| formula | space group | case | method | remark | result | experiment |
|---|---|---|---|---|---|---|
| CuTiSiP | P4/nmm, #129 | - | GAM | - | bulk modulus 162 GPa | - |
| Cu5Pt4Co3 | P3m1, #156 | +1.5% uniaxial strain along [11-20] | HSE06 hybrid DFT | - | net moment 0.56 μB per atom | - |
| Ga2InNAsP | Pm, #6 | - | r2SCAN meta-GGA | - | volume 19.4 Å³ per atom | - |
| Al8Ru2Ni3Rh3 | P4mm, #99 | - | PET-OMat-S (machine-learned potential) | - | energy of formation -0.84 eV per atom | - |
| Ag3K2FrSb2 | R-3m, #166 | on the lattice of FrRb2Ag3Sb2 | r2SCAN meta-GGA | - | bulk modulus 15 GPa | - |
| Ga2S3 | R-3m | at 3 GPa | r2SCAN+D3(BJ) | - | volume 17.7 Å³ per atom | Ga2S3 (Cc) at ambient pressure: volume 21.34 Å³/atom (294 K, diffraction) |
| NiMnS2 | R-3m, #166 | - | PET-OMat-S (machine-learned potential) | - | energy of formation -0.33 eV per atom | - |
| SrMoW5S8 | P1 | at 5 GPa | PET-MAD-S 1.6 (machine-learned potential) | - | volume 18.1 Å³ per atom | - |
| Bi4Pb4Se5Te5 | Pm, #6 | +2.4% biaxial strain in the (001) plane, other dimensions held | rev-vdW-DF2 | - | energy relative to the unstrained cell 9.612 meV/atom; mean in-plane stress, positive in tension 2.030 GPa | - |
| VZrSnTe6 | Cm, #8 | - | rVV10 | - | volume 30.7 Å³ per atom | - |
| Ag2SnS2Te | Imm2 | - | optB88-vdW | - | calculated band gap 0.00 eV | - |
| NbTlK2O4 | I-42m, #121 | - | SevenNet-l3i5 (machine-learned potential) | - | lowest optical phonon at the zone centre (negative if imaginary) -72.18 cm⁻¹ | - |
| Hg2Sn4S3Te3 | Pm, #6 | at 4 GPa | PET-OMAD-S (machine-learned potential) | - | volume 26.4 Å³ per atom | - |
| Ru4Pd4Ni | I4/mmm | +3% uniaxial strain along [001] | AM05 | - | density of states within about 0.2 eV of the Fermi level 1.530 states/eV per atom | - |
| CrAsS4 | C2/m, #12 | started as C2 | rVV10 | - | largest spin moment on one atom 2.621 μB; energy relative to the C2/m (form 1) structure 0.000 meV/atom | - |
| Cr2VTiN4 | Pmmm, #47 | at 2 GPa | LAK | - | net moment 0.69 μB per atom | - |
| C20H8N2S4 | P2_1, #4 | at 6 GPa | rVV10 | - | lowest optical phonon at the zone centre (negative if imaginary) 25.59 cm⁻¹ | - |
| Pb3VHfS10 | P3m1, #156 | - | rev-vdW-DF2 | - | volume 22.5 Å³ per atom | - |
| IrCuCoTi | F-43m, #216 | - | DFT (PBEsol) | without LO-TO splitting | top optical phonon 219 cm⁻¹ | - |
| SnPb2SiP4 | I-4, #82 | - | r2SCAN meta-GGA | doubtful: the cell is unstable against strain in DFT | elastic constant C11 114.2 GPa; elastic constant C12 57.42 GPa; elastic constant C13 40.06 GPa; elastic constant C33 35.92 GPa; elastic constant C44 20.69 GPa | - |
| Pd3Au2Al | Cmmm | -2% biaxial strain in the (001) plane | r2SCAN meta-GGA | - | lattice constant a 4.087 Å; lattice constant b 12.23 Å; lattice constant c 7.409 Å; density 13.27 g/cm³; mean distance to the nearest neighbour 2.677 Å; shortest distance from Pd to its first shell of neighbours 2.624 Å | - |
| OF2 | Pnma | - | HSE06+D3(BJ) | - | calculated smallest direct gap 5.438 eV | - |
| CdTeSe2 | C2/m, #12 | - | rev-vdW-DF2 | - | density 6.249 g/cm³; lattice constant b 4.029 Å; lattice constant c 7.933 Å; β of the conventional cell 117.7 ° | - |
| C9H11NO3 | P1 | at 2 GPa | HSE06+D3(BJ) | doubtful: the cell isn't fully relaxed | calculated band gap 4.51 eV | - |
| AlAgS2 | P3m1, #156 | - | B3PW91 | - | calculated band gap 3.12 eV | AlAgS2 (chalcopyrite, I-42d): band gap 3.13 eV |
| AuNi2CrN | P4/mmm, #123 | - | MVS | not the ground state | density of states within about 0.2 eV of the Fermi level 0.601 states/eV per atom; spin polarisation near the Fermi level -6.72 %; largest spin moment on one atom 2.879 μB | - |
| InAuPdZr | F-43m, #216 | - | r2SCAN meta-GGA | - | energy of formation -0.65 eV per atom | - |
| Ru2RhNi2Co5 | R-3m | - | r2SCAN meta-GGA | - | energy of formation 0.11 eV per atom | - |
| V2Bi3ScO9 | C2/m, #12 | - | PBEsol+DMFT | - | largest lasting moment of a d shell in the paramagnet 1.363 μB; largest instantaneous moment of a d shell 1.954 μB; mass enhancement of the quasiparticles 2.871 | - |
| ZnLiKO2 | C2/m, #12 | +3.6% uniaxial strain along [001], other dimensions held | HSE06 hybrid DFT | - | calculated smallest direct gap 3.800 eV | - |
| CrBaSe3 | Pm-3m, #221 | on the lattice of BaMoSe3 | r2SCAN-L | - | density of states within about 0.2 eV of the Fermi level 0.788 states/eV per atom; spin polarisation near the Fermi level 41.74 %; largest spin moment on one atom 2.885 μB | - |
| Al3NiY | Pnma, #62 | +1.5% uniaxial strain along [010] | rVV10 | - | density of states within about 0.4 eV of the Fermi level 0.453 states/eV per atom | - |